[vdW-DF] Cu1 Ir1 Nb1 Ru1 (space group Pmmm, orthorhombic), (001) in-plane biaxial strain of -1.2%: density of electronic states g(E) within roughly 0.2 eV on either side of the Fermi level = 0.988 states/eV per atom, mean magnitude of the group velocity on the Fermi surface = 2.680 10⁵ m/s, energy difference ΔE with respect to the unstrained lattice = 4.377 meV per atom, mean in-plane stress σ∥ (positive = tensile) = -4.039 GPa
[r2SCAN+rVV10] Mo2ReS4Se2 (space group Cm), at 4 GPa: density of electronic states g(E) within roughly 0.2 eV on either side of the Fermi level = 0.523 states/eV per atom
[LDA] Co1 Ir1 Pt1 Ti1 (space group F-43m, cubic): density of electronic states g(E) within roughly 0.2 eV on either side of the Fermi level = 1.495 states/eV per atom, mean magnitude of the group velocity on the Fermi surface = 2.000 10⁵ m/s, spin polarisation of the electronic states near the Fermi level = -30.09 %, largest atomic spin magnetic moment = 0.927 Bohr magnetons
[r2SCAN-L] B2 TaRu (space group Pm-3m), at 3 GPa: density of electronic states g(E) within roughly 0.2 eV on either side of the Fermi level = 1.583 states/eV per atom, mean magnitude of the group velocity on the Fermi surface = 3.346 10⁵ m/s
[LDA] Ta3Ru3Pd2 (space group Pmmm), -2.25% biaxial strain in the (100) plane: density of electronic states g(E) within roughly 0.2 eV on either side of the Fermi level = 0.745 states/eV per atom
[PBEsol+SOC] K1 S6 U2 (space group Immm, orthorhombic) (remark: doubtful): density of electronic states g(E) within roughly 0.2 eV on either side of the Fermi level = 1.144 states/eV per atom, largest atomic spin magnetic moment = 1.168 Bohr magnetons, maximum magnitude of the site-projected orbital moment = 1.343 Bohr magnetons
[PBEsol] Au3Mg4 (space group Immm), on the lattice of Au3Ag4: density of electronic states g(E) within roughly 0.2 eV on either side of the Fermi level = 0.291 states/eV per atom
[HSE06] Au5 Ni1 Sb1 (space group P4/mmm, tetragonal), cell parameters taken from Au5NiAs: density of electronic states g(E) within roughly 0.2 eV on either side of the Fermi level = 0.409 states/eV per atom, modulus of rigidity (Hill average) = 23.40 GPa, E_Hill = 66.70 GPa, C11 = 187.2 GPa, C12 = 105.7 GPa, C13 = 152.6 GPa
[r2SCAN] Ag1 Hf1 W1 (space group P4/nmm, tetragonal), cell parameters taken from HfTaAg: density of electronic states g(E) within roughly 0.2 eV on either side of the Fermi level = 0.434 states/eV per atom
[AM05] WV2C (space group Cmcm), +1% uniaxial strain along [100]: density of electronic states g(E) within roughly 0.2 eV on either side of the Fermi level = 0.484 states/eV per atom
[rSCAN] Co3 Ge1 Pd1 Si3 (space group R3, rhombohedral): density of electronic states g(E) within roughly 0.2 eV on either side of the Fermi level = 0.424 states/eV per atom
[AM05] AlB2-type CrB2, (0001) in-plane biaxial strain of +1%: density of electronic states g(E) within roughly 0.2 eV on either side of the Fermi level = 0.833 states/eV per atom, mean magnitude of the group velocity on the Fermi surface = 2.830 10⁵ m/s, spin polarisation of the electronic states near the Fermi level = 28.70 %, largest atomic spin magnetic moment = 0.223 Bohr magnetons, energy difference ΔE with respect to the unstrained lattice = 2.544 meV per atom, mean in-plane stress σ∥ (positive = tensile) = 5.951 GPa [experiment: unstrained CrB2 (hexagonal C32 (AlB2-type), P6/mmm): ordered moment = 0.5 μB (single crystal, for Cr, neutron scattering)]
[HSE06] CsCd4Bi3 (space group P4/mmm): density of electronic states g(E) within roughly 0.2 eV on either side of the Fermi level = 0.089 states/eV per atom
[PBEsol] ordered PtRuGe0.5Si1.5 (space group Pm, monoclinic), cell parameters taken from Pt2Ni2GeSi3: density of electronic states g(E) within roughly 0.2 eV on either side of the Fermi level = 0.579 states/eV per atom
[HISS] As2 Ce1 Pd1 (space group P4/nmm, tetragonal): density of electronic states g(E) within roughly 0.2 eV on either side of the Fermi level = 0.631 states/eV per atom
[r2SCAN] HfTi5Sn4 (space group P4/m), +1.5% biaxial strain in the (001) plane: density of electronic states g(E) within roughly 0.2 eV on either side of the Fermi level = 0.843 states/eV per atom, energy difference ΔE with respect to the unstrained lattice = 5.085 meV per atom, mean in-plane stress σ∥ (positive = tensile) = 3.034 GPa
[PBEsol+D3(BJ)] AuS (space group Fm-3m): density of electronic states g(E) within roughly 0.2 eV on either side of the Fermi level = 0.425 states/eV per atom, mean magnitude of the group velocity on the Fermi surface = 10.63 10⁵ m/s, total-energy difference E − E_P21/c = 97.99 meV per atom
[r2SCAN] Ca4RhAg3 (space group R-3m): density of electronic states g(E) within roughly 0.2 eV on either side of the Fermi level = 0.464 states/eV per atom, modulus of rigidity (Hill average) = 21.05 GPa, E_Hill = 55.00 GPa, C11 = 76.17 GPa, C12 = 35.45 GPa, C13 = 30.63 GPa
[HSE06] Al2 Co2 W1 (space group I4/mmm, tetragonal): density of electronic states g(E) within roughly 0.2 eV on either side of the Fermi level = 0.232 states/eV per atom, spin polarisation of the electronic states near the Fermi level = -85.13 %, largest atomic spin magnetic moment = 1.718 Bohr magnetons
[r2SCAN] PdAu3Sn6 (space group P3m1), -2.4% biaxial strain in the (0001) plane, other dimensions held (remark: doubtful: the average over energy may be far from the value at the Fermi level itself, and can even change the other way): density of electronic states g(E) within roughly 0.2 eV on either side of the Fermi level = 0.381 states/eV per atom
[r2SCAN] Fe5RhPt2 (space group I4/mmm), +2% biaxial strain in the (001) plane, other dimensions held: density of electronic states g(E) within roughly 0.2 eV on either side of the Fermi level = 0.839 states/eV per atom, spin polarisation of the electronic states near the Fermi level = -67.32 %, largest atomic spin magnetic moment = 3.123 Bohr magnetons
[vdW-DF-C09] B1 Mo1 Nb1 (space group Cmcm, orthorhombic): density of electronic states g(E) within roughly 0.2 eV on either side of the Fermi level = 0.415 states/eV per atom
[r2SCAN] N1 V2 Zr1 (space group Cmmm, orthorhombic): density of electronic states g(E) within roughly 0.2 eV on either side of the Fermi level = 0.972 states/eV per atom, mean magnitude of the group velocity on the Fermi surface = 2.104 10⁵ m/s
[v2-sregTM] Ba1 Mn1 Sb1 (space group P4/nmm, tetragonal) (remark: not the ground state): density of electronic states g(E) within roughly 0.2 eV on either side of the Fermi level = 0.620 states/eV per atom, spin polarisation of the electronic states near the Fermi level = -82.62 %, largest atomic spin magnetic moment = 3.737 Bohr magnetons